First-principles data

[HSE06] TlAgS₂ (Pna2₁): theoretical VBM–CBM gap = 0.48 eV; vs observed: TlAgS2 (phase not stated): band gap 1.1 eV
[DD-RSH-CAM with spin-orbit coupling] Ca₃SbCl₃ (Pm3̄m): theoretical VBM–CBM gap = 3.43 eV
[LDA] Li₂GeO₃ (C2/c): theoretical VBM–CBM gap = 4.79 eV; vs observed: Li2GeO3 (phase not stated): optical gap 6.0 eV (approximate value, photoluminescence)
[HSE06] LaMnPO (P4/nmm): theoretical VBM–CBM gap = 1.83 eV; vs observed: band gap 1.0 eV (295 K, infrared transmission)
[r2SCAN] Rb₂TeI₄Cl₂ (I4/mmm): theoretical VBM–CBM gap = 1.73 eV
[DD-r²SCANH with spin-orbit coupling] Rb₂LuInBr₆ (Pc): theoretical VBM–CBM gap = 5.47 eV
[DD-r²SCANH with spin-orbit coupling] Tl4TeO5 (P-1): theoretical VBM–CBM gap = 2.19 eV
[r²SCAN+rVV10] BC8N (Pc): theoretical VBM–CBM gap = 0.16 eV